Calculated properties

## Bi2Si2O7 (C2/m)
optB88-vdW results
mean electron mass: 0.70 m_e

## NaGaS2 (I-42d), on the lattice of AgGaS2
hybrid DFT (HSE06) results
calculated smallest direct gap: 4.351 eV

## ScSnN (P6̄m2, no. 187)
HSE12s results
calculated band gap: 0.0 eV

## Cd₂Hg₂ZnTe₅ (Cm, no. 8)
Stillinger-Weber (force field) results
volume: 33 Å³/atom

## Ni3CuN (Pm-3m)
DFT (r2SCAN) results
volume: 10 Å³/atom

## TiSe₂ (Pbcn, no. 60), (001) biaxial strain, ε = -0.8%
rMS-RPBEl results
volume: 22 Å³/atom
expt.: unstrained TiSe2 (P-3m1): volume = 21.60 Å³/atom (diffraction)

## Sr₆SiO₈ (Fm3̄m, no. 225)
rigid-ion Morse (force field) results
bulk modulus: 79 GPa

## Al2C (P63/mmc)
PBEsol+D3 results
energy of formation: 0.0 eV/atom

## Ag₂SI₄ (I4/m, no. 87)
WC results
remark: doubtful
hole mass (harmonic mean over directions): 1.039 m_e

## Cs₂NaLuCl₆ double perovskite
N12 results
volume: 30 Å³/atom

## BiSeO (I4/mmm)
DFT (LDA) results
calculated smallest direct gap: 0.444 eV

## ScCuSi (P6₃/mmc, no. 194), (0001) biaxial strain, ε = -0.8%
DFT (LDA) results
volume: 15 Å³/atom

## PdPtAuCu₂ (Cm, no. 8), at 2.5 gigapascals
hybrid DFT (HSE06) results
volume: 14 Å³/atom

## ScTiNi₂ (P4/mmm, no. 123)
PBEsol+DMFT results
largest lasting moment of a d shell in the paramagnet: 0.141 μB
largest instantaneous moment of a d shell: 1.632 μB
mass enhancement of the quasiparticles: 1.193

## Fe₂Co (P3̄m1, no. 164), (0001) biaxial strain, ε = -1.5%
DFT (r2SCAN) results
density of states within about 0.2 eV of the Fermi level: 0.315 states/eV per atom
spin polarisation near the Fermi level: -21.00 %
largest spin moment on one atom: 2.936 μB
energy relative to the unstrained cell: 6.969 meV/atom
mean in-plane stress, positive in tension: -6.887 GPa

## Nb4N2SnS (P-6m2), on the lattice of Nb4B2SnS
MS2 results
density of states within about 0.2 eV of the Fermi level: 0.751 states/eV per atom

## Mo₃S₅Te (P31m, no. 157), in the unit cell of Hf₃S₅Te
r2SCAN+rVV10 results
remark: doubtful: a control may not isolate what it is meant to, or may not be quite as described
lowest optical phonon at the zone centre (negative if imaginary): -229.4 cm⁻¹

## NiGa2S4 (C2/m), -1.5% uniaxial strain along [010]
hybrid DFT (HSE06) results
net moment: 0.0 μB/atom

## NdRuAsO (P4/nmm, no. 129)
hybrid DFT (HSE06) results
density of states within about 0.2 eV of the Fermi level: 0.586 states/eV per atom
spin polarisation near the Fermi level: 73.20 %
largest spin moment on one atom: 3.008 μB

## Re₂CoAl₃ (P4/mmm, no. 123)
DFT-PBEsol results
lowest optical phonon at the zone centre (negative if imaginary): 114.6 cm⁻¹

## BaSrFe2C6 (Fm-3m), on the lattice of BaSrFe2O6
hybrid DFT (HSE06) results
calculated band gap: 0.0 eV

## PdSe2 (Pbca)
optPBE-vdW results
volume: 21 Å³/atom
expt.: volume = 21.20 Å³/atom (diffraction)

## CsYCdI₆ (P312, no. 149)
hybrid DFT (HSE06) results
remark: doubtful
hole mass (harmonic mean over directions): 2.189 m_e

## AgCuAl₂ (I4̄m2, no. 119)
HSEsol results
lowest optical phonon at the zone centre (negative if imaginary): 114.8 cm⁻¹

## Rb2AgRhH6 (P-3m1)
hybrid DFT (HSE06) results
calculated band gap: 3.4 eV

## Sn2AsS (R-3m), -1.2% uniaxial strain along [11-20]
HISS results
volume: 23 Å³/atom

## ZrSn₂S₅Se (P3m1, no. 156)
rVV10 results
volume: 24 Å³/atom

## Ag₂MgSnS₃Se (Cm, no. 8)
DFT-PBEsol results
lowest optical phonon at the zone centre (negative if imaginary): 37.82 cm⁻¹

## Ni2PdZn3 (P4/mmm)
optPBE-vdW results
calculated band gap: 0.0 eV

## TlKF₂ (R3̄m, no. 166)
DFT (LDA) results
energy of formation: -2.3 eV/atom

## ordered Ge₀.₇₅Si₀.₂₅ (R3m, no. 160), (0001) biaxial strain, ε = +2%
DFT (r2SCAN) results
lattice constant a: 4.045 Å
lattice constant c: 19.30 Å
density: 4.482 g/cm³
mean distance to the nearest neighbour: 2.430 Å
shortest distance from Si to its first shell of neighbours: 2.402 Å
longest distance from Si to its first shell of neighbours: 2.454 Å

## GeH₃Cl (Cmc2₁, no. 36), at 4.5 gigapascals
rev-vdW-DF2 results
volume: 13 Å³/atom